First-principles data

When BiFeO3 (R3c) is measured, the volume is 12.48 Å³/atom (diffraction). rhombohedral BiFeO3 (space group R3c) was studied in r2SCAN meta-GGA, where its volume equals 12.4 Å³/atom.